Computed values

crystal & space group & case & theory & calculated energy gap [eV] & experimental value \\
\hline
BiLaLi₂S₄ & C2/m & on the lattice of Li2YBiS4 & vdW-DF & 2.11 & - \\
Hf₃O₈Sn & P-43m & - & GGA-PBEsol & 3.92 & - \\
CoCu₃Ni₂Sn₂ & Pm & +1.5% uniaxial strain along [100] & GGA-PBE & 0.00 & - \\
H₆O₄PbTi₃ & Fm-3m & at 12 GPa & LDA & 0.38 & - \\
ZnTe & F-43m & - & HSE06+D3(BJ) & 2.28 & band gap 2.26 eV (bulk) \\
O₄ScTa & P-4m2 & - & r2SCAN0 & 5.16 & - \\
GaO₃Sc & Cm & - & GLLB-SC & 5.23 & - \\
Ba₂S₃ & I4₁md & +4.5% uniaxial strain along [001], other dimensions held & vdW-DF-cx & 1.37 & - \\
AsF₈Ta & Cmmm & on the lattice of SbTaF8 & HSE06@PBE & 3.99 & - \\
Ba₃Nb₂O₉Sr & P-3m1 & +3% biaxial strain in the (0001) plane & HSE06@PBE & 4.53 & - \\
SSn₃Te₂ & P-3m1 & +2% uniaxial strain along [0001] & mBJ & 0.00 & - \\
ordered Ge₀.₅Si₀.₅O₂ & P321 & +2% biaxial strain in the (0001) plane & GGA-PBE & 3.86 & - \\
ordered Sn₀.₂Si₀.₃Ge₀.₅ & Imm2 & +3% uniaxial strain along [010], other dimensions held & GGA-PBEsol & 0.00 & - \\
MoNb₂S₈W & Pmm2 & +3% biaxial strain in the (010) plane & r²SCAN & 0.00 & - \\
Co₂Ge₃Ni₂Si & Pm & +1.6% biaxial strain in the (001) plane & r²SCAN & 0.00 & - \\
ordered Ga₀.₅Sc₀.₅N & P-6m2 & - & GGA-PBE & 0.15 & - \\
ordered Mg₀.₂₅Zn₀.₇₅O & P3m1 & -3.6% biaxial strain in the (11-20) plane & GGA-PBEsol & 1.00 & Mg0.25Zn0.75O (alloy, wurtzite, P63mc): band gap 3.8 eV (film, 300 K, optical absorption) \\
Cu₄GaIn₃O₈ & P2/m & at 3 GPa & r2SCAN0 & 2.85 & - \\
ordered Al₀.₅In₀.₅N & Pm & - & GGA-PBEsol & 1.67 & Al0.5In0.5N (alloy, wurtzite, P63mc): optical gap 2.56 eV (film, sputtered on sapphire, degenerate n-type 10^20-10^21 cm-3, Burstein-Moss shifted) \\
AlN₂Zr & P-3m1 & - & LDA & 0.00 & - \\
ordered NiSi₀.₂₅Ge₀.₇₅ & Pm & - & TPSS & 0.00 & - \\
GaAlPSb & Pmm2 & - & LDA & 0.27 & - \\
BaO₆Sr₂Zn₃ & C2 & - & HSE & 4.04 & - \\
MoN₂Nb & P-3m1 & at 10 GPa & GGA-PBEsol & 0.00 & - \\
F₃Li₂Na & Immm & at 1.5 GPa & GGA-PBE & 7.36 & - \\
CdSSeZn & P3m1 & - & GGA-PBE & 0.76 & Cd0.5Zn0.5S0.5Se0.5 (wurtzite, P63mc): band gap 2.45 eV (film, 300 K, optical transmission) \\
millerite (NiS) & R3m & - & GGA-PBE & 0.00 & NiS (hexagonal NiAs-type, low-temperature phase, P63/mmc): band gap 0.15 eV (single crystal, optical reflectivity) \\
antiferrodistortive O₃SrTi & - & - & HSE & 3.46 & band gap 3.22 eV (perovskite, single crystal, 8 K, photoluminescence) \\
Al₄SSe₂Te & P3m1 & +0.75% shear strain between [1-100] and [0001] & HSEsol & 1.22 & - \\
MoPt & P-3m1 & on the lattice of MoRu & GGA-PBEsol & 0.00 & - \\
Cu₄Nb₂TaTi & P4mm & - & LDA (VWN) & 0.00 & - \\
Ba₂I₂O & Cmmm & -2% uniaxial strain along [010] & HSE06@PBE & 3.63 & - \\